CrB4 (chromium tetraboride) in Pnnm, no. 58, (001) face, 8.5 Å film by PBEsol+DMFT → largest persistent d-electron local moment in the paramagnet 0.857 μ_B, largest instantaneous d-shell magnetic moment 2.019 μ_B
Mg2 Sc2 Zr1, (001) slab, about 11 Å thick (on the ordered crystal's own axes), with Li for the outermost Mg by HSE → work function φ 2.82 eV
Hf1 O6 V2 in C2/m, no. 12, (110) face, 9.7 Å film by AM05 → largest single-site spin moment (m_max) 0.990 μ_B
Ge1 In1 Te3 in P2_1/m, no. 11 by MACE-MPA-0 (machine-learned potential) (remark: doubtful: it relaxed to a cell whose proportions differ from the given one's by over 8%) → cell volume per atom 33.5 A^3/atom
Bi1 Ir1 O6 Sr2 in P-1, no. 2 by r²SCAN (remark: not the ground state; doubtful) → calculated bandgap 0.00 eV
full-Heusler ScAu2Al by vdW-DF-cx → density of states within about 0.2 eV of the Fermi energy 0.448 states/eV per atom, mean magnitude of the group velocity on the Fermi surface 7.085 10⁵ m/s
Al1 La2 Si1 in P2_1/m, no. 11, (010) face, 12.2 Å film by r²SCAN → mean nearest-neighbor separation 2.842 Å, distance between the top and bottom atomic planes of the slab 10.56 Å, separation of the closest pair of atoms 2.501 Å
C4 Hf2 Si1 Ti1 in P3m1, no. 156, (11-20) face, 8.5 Å film by HSE → mean nearest-neighbor separation 1.979 Å, distance between the top and bottom atomic planes of the slab 7.176 Å, separation of the closest pair of atoms 1.802 Å
Mn5 Ti3 V4 Zr4 in I4mm, no. 107 by GGA-PBEsol → cell volume per atom 14.6 A^3/atom
Co1 Fe10 Ni1 in P-1, no. 2 by PBEsol+DMFT → largest persistent d-electron local moment in the paramagnet 2.039 μ_B, largest instantaneous d-shell magnetic moment 2.483 μ_B
Ga4 Mg1 Yb1 in P-6m2, no. 187 by r²SCAN (remark: doubtful) → density of states within about 0.2 eV of the Fermi energy 0.264 states/eV per atom
orthorhombic beryllium silicon nitride, (010) face, 8.6 Å film by PET-OMat-S (machine-learned potential) → surface energy σ 2.38 J m⁻²
Pb5 S2 Te3 in C2/m, no. 12, Se_Te (site 1 of 2), 1 in 9 by r²SCAN → lattice parameter along the a axis 7.695 Å, lattice constant b 4.449 Å, c 18.31 Å, average of the 6 shortest interatomic distances from the doping site 3.124 Å, volume change per atom -1.072 %
La2 S2 Sc1 Te2 in I4/mmm, no. 139, (100) face, 4.8 Å film by r²SCAN → work function φ 3.31 eV
Sc6MoAs2 in P-62m by r²SCAN → density of states within about 0.4 eV of the Fermi energy 0.659 states/eV per atom
Nb1 O4 Sr2 in I4/mmm, no. 139, neutral V_O (next to 1 Nb), 35-atom cell, from the pure elements by GGA-PBEsol → energy of formation 5.72 eV
Ca1 Cu4 La2 Si4 in Immm, no. 71, neutral V_Cu (4-fold site), 33-atom cell, from the pure elements by r²SCAN → energy of formation 1.35 eV
BiCoO3 (bismuth cobaltate) in Pnma, no. 62, (001) face, 10.6 Å film by HSE → calculated bandgap 1.58 eV [measured: bulk BiCoO3 (tetragonal perovskite, P4mm): band gap 1.7 eV (powder, soft X-ray emission and absorption)]
Ba1 Cu1 Sc1 Te3 in Cmcm, no. 63, neutral H_i, 36-atom cell, from the pure elements by BEEF-vdW (remark: doubtful: it includes the strain energy of another functional's geometry) → energy of formation 1.59 eV
La1 Li2 Na1 P2 in P-3m1, no. 164, (10-10) face, 11.1 Å film by HISS → calculated bandgap 1.42 eV
Co2 Ge1 Ni2 Si3 in Fmm2, no. 42 by GGA-PBEsol → bulk modulus K 194 GPa
Li4NpO5 in I4/m, neutral O vacancy (next to 4 Li and 2 Np), 30-atom cell by r²SCAN → total magnetic moment per cell 5 μ_B, largest single-site spin moment (m_max) 1.909 μ_B
monoclinic sodium nickel dioxide, (100) face, 5.0 Å film by r²SCAN → surface energy σ 1.25 J m⁻²
Cu1 Hf1 Pd1 in I4mm, no. 107, (110) face, 9.5 Å film by r²SCAN+SOC (remark: doubtful: it includes the strain energy of another functional's geometry) → surface energy σ 1.72 J m⁻²